Computed values

Q: What does revPBE+D3 give for PrH2 [Fm-3m]?
A: The average volume per atom is 14 Å³ per atom.
In the lab, it shows a volume of 13.80 Å³/atom (diffraction).